Computed values

HfTa₂C₂ (Immm) by HISS+SOC => density of states within about 0.4 eV of the Fermi level 0.230 states/eV per atom
L10 CoPt (P4/mmm), +1.2% uniaxial strain along [110] by PBEsol => lowest optical phonon at the zone centre (negative if imaginary) 155.3 cm⁻¹
CaMgHfZrN₄ (P2/m) by PBEsol => bulk modulus 181 GPa
Ti₂TaAl₅ (Pmmm) by LDA => energy of formation -0.4 eV/atom
Ti₄Zr (I4/m) by HSE06 => energy of formation 0.1 eV/atom
LuTi2Ga4 (I4/mmm), +2.4% uniaxial strain along [001] by HSE06 => volume 18 Å³/atom
LaAg5 (F-43m) by r²SCAN => density of states within about 0.2 eV of the Fermi level 0.537 states/eV per atom
CuAl2-type Ta₂Ni by rVV10 => energy of formation -0.2 eV/atom
Cd₄SeTe₃ (Pmm2) by r2SCAN+D4 => energy of formation -0.6 eV/atom
TiTaMo₄ (Cmmm) by PET-MAD-S 1.6 (machine-learned potential) => energy of formation -0.2 eV/atom
H2AlI5 (P1) by rVV10 => bulk modulus 10 GPa
Ta2NiIrPt2Zn2 (C222) by HSE06 => density of states within about 0.2 eV of the Fermi level 0.475 states/eV per atom
4H hexagonal Ag by TM => calculated band gap 0.0 eV; vs experiment: Ag (Fm-3m): band gap = 0 eV (a metal, no gap)
MgMnNi₄Au₂N₂ (I4/mmm), (100) biaxial strain, ε = -1% by HSE03 (remark: not the ground state) => calculated band gap 0.0 eV
K4AuI2Cl (P2/m) by HSE06 => calculated smallest direct gap 3.939 eV
CdZn3Se4 (Pm), on the lattice of MgZn3Se4 by PBEsol (remark: doubtful) => static permittivity 10
ferroelectric LiNbO₃ (R3c), +1% biaxial strain parallel to (112̄0), zero out-of-plane strain by GW (G0W0@HSE06) => calculated band gap 5.7 eV; vs experiment: unstrained LiNbO3 (R3c): optical gap = 3.8 eV (optical absorption)
BaCuAgSnGe (Imm2) by HSE06 => volume 24 Å³/atom
ScZnAlO4 (R3m), -1.2% uniaxial strain along [0001] by PBEsol on HSE06 bands + SOC => electron mobility at 300 K (mean over directions) 159.7 cm²/(V s), electron mobility at 300 K (along the stress) 125.6 cm²/(V s), electron mobility at 300 K (across the stress, on average) 176.7 cm²/(V s)
Ca₃Al₄Zn₂ (P6̄2m) by PBEsol => lowest optical phonon at the zone centre (negative if imaginary) 112.2 cm⁻¹, resistivity from phonons at 300 K (in the basal plane) 31.30 μΩ cm, resistivity from phonons at 300 K (along c) 16.47 μΩ cm, electron-phonon coupling constant λ 0.268, electrons' mean free path at 300 K 8.603 nm
LaTiCu2Ga (I-4m2) by PBEsol => elastic constant C33 116.5 GPa, elastic constant C44 38.12 GPa, Drude plasma energy (mean over directions) 2.125 eV, Drude plasma energy (in the basal plane) 2.157 eV, resistivity times mean free path, ρλ (mean over directions) 24.82 10⁻¹⁶ Ω m², resistivity times mean free path, ρλ (in the basal plane) 23.70 10⁻¹⁶ Ω m²
Ru7Al (P-6m2) by vdW-DF2 => volume 15 Å³/atom
BN (F-43m), +3.6% uniaxial strain along [001], other dimensions held by PET-OMAD-S (machine-learned potential) (remark: without LO-TO splitting) => top optical phonon 1008 cm-1; vs experiment: unstrained BN (zinc blende, F-43m): highest zone-centre phonon = 1055 cm⁻¹ (UV Raman)
MgScCu (I4mm) by optPBE-vdW => density of states within about 0.2 eV of the Fermi level 0.795 states/eV per atom, mean Fermi velocity 4.364 10⁵ m/s, shear modulus (Hill average) 34.06 GPa, Young's modulus (Hill average) 85.65 GPa, elastic constant C11 95.92 GPa, elastic constant C12 35.54 GPa